Calculated properties

CaC2 [C2/m] | DD-r2SCANH | computed band gap Eg: 1.42 eV
Ni6ZnSn [P-6m2] | r2SCAN meta-GGA | computed band gap Eg: 0.00 eV
CaMg15Si8 [Pm] | HSE06 hybrid DFT | computed band gap Eg: 0.00 eV
NaLi3Sr2S4 [P4/nmm] | HSE06 hybrid DFT | computed band gap Eg: 3.54 eV
ScInO3 [R-3] | HSE06 hybrid DFT | computed band gap Eg: 4.88 eV
Rb2Au3In [Pmma] | r2SCAN meta-GGA | computed band gap Eg: 0.00 eV
ScZn2Ga [P4/mmm] | r2SCAN meta-GGA | computed band gap Eg: 0.00 eV
Fr2HgO2 [R-3m] | r2SCAN meta-GGA | computed band gap Eg: 2.19 eV
MnSn(PO4)2 [P21/m] | r2SCAN+U | computed band gap Eg: 2.03 eV
GaAlO3 [Pna21] | HSE06 hybrid DFT | computed band gap Eg: 5.45 eV; vs measured: GaAlO3 (alloy, R-3c): band gap = 6.45 eV (film, XPS energy-loss onset)
InPaO4 [Pbcn] | r2SCAN meta-GGA | computed band gap Eg: 3.32 eV
Sr3Sc2O7 [I4/mmm] | HSE06 hybrid DFT | computed band gap Eg: 0.00 eV